First-principles data

With DFT-r2SCAN, we obtain for ZnAl2SnP4 (space group I-4) a formation energy of -0.5 eV/atom.
Calculations on the boron selenide (010) surface (space group Cc, monoclinic) with DFT-r2SCAN yield a surface energy of 0.4 J/m2.
Calculations on neutral V_{F} in Mg2Sr2NaO2F5 (space group I4/mmm, tetragonal) with r²SCAN+rVV10 yield an energy of a vacancy of the most electronegative element of 6.97 eV and a change of the net moment by a vacancy of 1 μB.
Measurements on ZnAg2SiS4 (Pc) find an optical gap of 3.28 eV (at an unstated temperature, by diffuse reflectance spectroscopy). Calculations on stannite ZnAg2SiS4 with r²SCAN+rVV10 yield a calculated least direct gap of 1.79 eV.